| formula | space group | method | remark | highest-frequency Γ mode without LO–TO splitting [cm^-1] | expt. |
|---|---|---|---|---|---|
| Li3As | P63/mmc | r²SCAN | without LO-TO splitting | 471 | - |
| monoclinic lead thiosilicate | P2$_1$/c | r²SCAN | without LO-TO splitting | 536 | - |
| Cs2RbInF6 | Fm-3m | r²SCAN | has imaginary modes; without LO-TO splitting | 507 | - |
| rhombohedral Gd$_6$O$_{12}$Os | R$\bar{3}$ | r²SCAN | without LO-TO splitting | 730 | - |
| rhombohedral O$_3$SeY$_3$ | R$\bar{3}$ | r²SCAN | without LO-TO splitting | 500 | - |
| orthorhombic germanium(IV) selenide | Fdd2 | r2SCAN+rVV10 | without LO-TO splitting | 323 | - |
| tetragonal AuC$_2$Cs | P4/mmm | r²SCAN | without LO-TO splitting | 2021 | highest zone-centre phonon 1993 cm⁻¹ (powder, Raman) |
| hexagonal BaOTeZn | P6$_3$mc | r2SCAN+rVV10 | without LO-TO splitting | 579 | - |